First-principles data

Q: What does PBEsol give for MoSbO5 [C2/c] (at 4 GPa)?
A: The mean atomic volume is 11.9 Å^3/atom.

Q: What does r²SCAN+D3(BJ) give for W₂ReSSe₅ [Cm] (+3% isotropic strain within the (001) plane)?
A: The mean atomic volume is 20.8 Å^3/atom.

Task: estimate the MACE-MPA-0 (machine-learned potential) result for Mg4CdHgS6 [P1].
Answer: mean atomic volume 24.3 Å^3/atom

Q: What does PBEsol give for Sc₂Pt₈P [P4/mmm] (at a pressure of 3 GPa)?
A: The mean atomic volume is 15.2 Å^3/atom.

Task: estimate the PBEsol result for Pb₃SnS₄ [Cmmm] (at a pressure of 1.5 GPa).
Answer: mean atomic volume 24.6 Å^3/atom

Q: What does r²SCAN give for H₄Hg₂N₂BrCl [Pmm2] (+2.4% isotropic strain within the (001) plane)?
A: The mean atomic volume is 16.4 Å^3/atom.

Task: estimate the r²SCAN+rVV10 result for ZrPtS₃Se [Pm].
Answer: mean atomic volume 21.5 Å^3/atom

Task: estimate the PET-OMat-S (machine-learned potential) result for y-Y₂Si₂O₇.
Answer: mean atomic volume 13.2 Å^3/atom
Measurements on it find a volume of 12.79 Å³/atom (diffraction).

Task: estimate the r²SCAN result for Zr₁₀CrW [P1̄].
Answer: mean atomic volume 21.5 Å^3/atom

Q: What does SevenNet-l3i5 (machine-learned potential) give for Hf₂NbGe₂ [P4/mbm]?
A: The mean atomic volume is 18.4 Å^3/atom.

Q: What does LDA give for galena (PbS) [Fm-3m]?
A: The mean atomic volume is 24.5 Å^3/atom.
Experiment gives PbS (Fm-3m) a volume of 25.91 Å³/atom (150 K, diffraction).

Q: What does PBEsol+D3 give for CeGaO₃ [Pm3̄m]?
A: The mean atomic volume is 11.5 Å^3/atom.

Task: estimate the r²SCAN result for LiGe₂ [R3̄m] (uniaxial strain ∥ [0001]: +3%).
Answer: mean atomic volume 20.3 Å^3/atom

Q: What does r²SCAN give for AuCu₇ [Fm3̄m]?
A: The mean atomic volume is 12.4 Å^3/atom.

Task: estimate the r²SCAN result for BaAlBO₃F₂ [P6₃/m].
Answer: mean atomic volume 12.1 Å^3/atom
Measurements on it find a volume of 12.12 Å³/atom (diffraction).

Q: What does MACE-MPA-0 (machine-learned potential) give for Rh₃Au [Pm3̄m]?
A: The mean atomic volume is 15.0 Å^3/atom.

Q: What does MACE-MPA-0 (machine-learned potential) give for NiGaSe2 [Amm2]?
A: The mean atomic volume is 21.3 Å^3/atom.

Task: estimate the MACE-MPA-0 (machine-learned potential) result for La₂Pt₃Zn₃ [Amm2].
Answer: mean atomic volume 20.7 Å^3/atom

Q: What does SG4 give for NbP₂ [C2/m] (-2% isotropic strain within the (010) plane)?
A: The mean atomic volume is 15.0 Å^3/atom.

Q: What does r²SCAN give for Ti2Zr2O [P4/mmm] (+0.8% biaxial strain in the (110) plane)?
A: The mean atomic volume is 16.9 Å^3/atom.

Task: estimate the PET-OMAD-S (machine-learned potential) result for IrBO₃ [R3̄c].
Answer: mean atomic volume 9.1 Å^3/atom

Q: What does PET-OMat-S (machine-learned potential) give for CaRuN₃ [Cmcm]?
A: The mean atomic volume is 13.8 Å^3/atom.

Q: What does HSE06 give for Pt₁₆BiAs [C2/m]?
A: The mean atomic volume is 15.7 Å^3/atom.

Q: What does TPSS give for zinc-blende TaN?
A: The mean atomic volume is 13.4 Å^3/atom.
Measurements on TaN (P6/mmm) find a volume of 11.31 Å³/atom (diffraction).

Task: estimate the vdW-DF-cx result for Sr₂PbSb₂ [Cmc2₁].
Answer: mean atomic volume 34.8 Å^3/atom

Task: estimate the SevenNet-l3i5 (machine-learned potential) result for ErIrSi₃ [I4mm] (uniaxial strain ∥ [001]: -1.6%).
Answer: mean atomic volume 17.1 Å^3/atom

Task: estimate the PBEsol result for CaCePd₂As₂ [Pmma] (uniaxial strain ∥ [001]: -2.4%).
Answer: mean atomic volume 20.2 Å^3/atom

Task: estimate the MACE-MPA-0 (machine-learned potential) result for C4H10Cl2N6O4Zn [P21/c] (at 4 GPa).
Answer: mean atomic volume 9.7 Å^3/atom
Experimentally, C4H10Cl2N6O4Zn (P21/c) at ambient pressure has a volume of 10.23 Å³/atom (diffraction).

Q: What does PET-OMAD-S+D3(BJ) (machine-learned potential) give for C12Cl8N4S2 [C2/m]?
A: The mean atomic volume is 16.0 Å^3/atom.

Task: estimate the r²SCAN result for Ni4In3Sn3 [P2/c].
Answer: mean atomic volume 17.9 Å^3/atom

Q: What does HSE06+D3 give for PNO₂F₆ [C2/m] (at a pressure of 2 GPa)?
A: The mean atomic volume is 11.2 Å^3/atom.

Task: estimate the HSE06 result for K₂Li₄UO₆ [P3̄m1].
Answer: mean atomic volume 13.6 Å^3/atom
Experiment gives K2Li4UO6 (P-3m1) a volume of 13.64 Å³/atom (diffraction).